Simulation summary

We ran DFT-LDA on Na2LiSb (P63/mmc) and found that its cell volume per atom is 24.2 Å^3/atom.

We ran DFT (PBEsol) on BeMgO4Zn2 (I-42m) and found that its cell volume per atom is 10.3 Å^3/atom.

When AlCu2GaTe4 (I-4) is calculated with r2SCAN meta-GGA, the cell volume per atom is 27.4 Å^3/atom.

When alpha-gallium oxide (biaxially strained by +1% in the (10-10) plane) is calculated with PET-OMAD-S (machine-learned potential), the cell volume per atom is 9.8 Å^3/atom. In the lab, unstrained Ga2O3 (C2/m) shows a volume of 10.44 Å³/atom (273 K, diffraction).

When Rb2Se2Zn (Ibam) is calculated with DFT-LDA, the cell volume per atom is 30.0 Å^3/atom.

When CrTiTaC3 (Imm2) is calculated with PET-OMat-S (machine-learned potential), the cell volume per atom is 10.2 Å^3/atom.

When Al2Cu2O3S (Pm) is calculated with r2SCAN meta-GGA, the cell volume per atom is 11.2 Å^3/atom.

When manganese monogermanide (P6/mmm) is calculated with HISS (remark: doubtful), the cell volume per atom is 19.1 Å^3/atom.

When CrMoNi8 (P4/m) is calculated with HSE06 hybrid DFT, the cell volume per atom is 10.8 Å^3/atom.

When Cu2CdSnSeTe3 (Cm) is calculated with r2SCAN meta-GGA, the cell volume per atom is 28.8 Å^3/atom.

When AsGa3PSb (C2221) is calculated with HSE06 hybrid DFT, the cell volume per atom is 23.8 Å^3/atom.

We ran mBEEF on B4NbTa2 (Immm) and found that its cell volume per atom is 10.2 Å^3/atom.

We ran r2SCAN+D4 on As2Ba4BrH (R-3m) and found that its cell volume per atom is 35.3 Å^3/atom.

We ran r2SCAN meta-GGA on CdCs2MgSe6Y2 (Amm2) and found that its cell volume per atom is 32.0 Å^3/atom.

When Pb3SnSTe3 (R3m) (-2% uniaxial strain along [0001]) is calculated with AM05, the cell volume per atom is 30.7 Å^3/atom.

When BaPtSn3 (I4mm) is calculated with OFR2, the cell volume per atom is 26.5 Å^3/atom.

When β-gallium(II) sulfide (P63/mmc) (under uniaxial strain of +0.75% in the [0001] direction) is calculated with r2SCAN+D4, the cell volume per atom is 21.6 Å^3/atom. In experiments on unstrained GaS (P63/mmc), the volume is 21.57 Å³/atom (diffraction).

We ran r2SCAN+SOC on In2Li2S3Se (C2) and found that its cell volume per atom is 23.6 Å^3/atom.

When AuNb7 (P4/mmm) is calculated with MACE-MPA-0 (machine-learned potential), the cell volume per atom is 18.1 Å^3/atom.

When AsAt3 (R-3) (pressurized to 3 GPa) is calculated with HSE06+D3, the cell volume per atom is 34.6 Å^3/atom.

We ran r2SCAN meta-GGA on HgMgS3Zn (Cm) and found that its cell volume per atom is 22.7 Å^3/atom.

We ran DFT (PBEsol) on BePb2Te5Zn2 (R3m) and found that its cell volume per atom is 32.0 Å^3/atom.

We ran SOGGA11 on In3Na3S4Se2 (C2/m) and found that its cell volume per atom is 23.2 Å^3/atom.

We ran optPBE-vdW on BaFMnP (P4/nmm) and found that its cell volume per atom is 19.0 Å^3/atom. As measured, it has a volume of 20.75 Å³/atom (293 K, diffraction).

When aluminum niobate (Pnc2) (under uniaxial strain of +2.4% in the [100] direction) is calculated with DFT (PBEsol), the cell volume per atom is 10.2 Å^3/atom.

When Sc4Se3Si (I4/mmm) (under uniaxial strain of -1% in the [100] direction) is calculated with PET-OMAD-S (machine-learned potential), the cell volume per atom is 19.5 Å^3/atom.

When Be2LiNaSb2 (P-3m1) (under uniaxial strain of +3.6% in the [11-20] direction) is calculated with HSE06 hybrid DFT, the cell volume per atom is 20.2 Å^3/atom.

We ran r2SCAN meta-GGA on CrNb (Pm-3m) and found that its cell volume per atom is 14.7 Å^3/atom.

We ran r2SCAN+SOC on Au3Pt2Y (Imm2) and found that its cell volume per atom is 18.5 Å^3/atom.

We ran LDA+U on As2EuIO4 (P4/mmm) and found that its cell volume per atom is 15.0 Å^3/atom.

We ran DFT-LDA on zinc selenide (biaxially strained by -1% in the (110) plane) and found that its cell volume per atom is 21.2 Å^3/atom. When unstrained ZnSe (F-43m) is measured, the volume is 22.76 Å³/atom (diffraction).

We ran optB88-vdW on rock-salt BaO (Fm-3m) (-1.2% biaxial strain in the (001) plane) and found that its cell volume per atom is 21.7 Å^3/atom.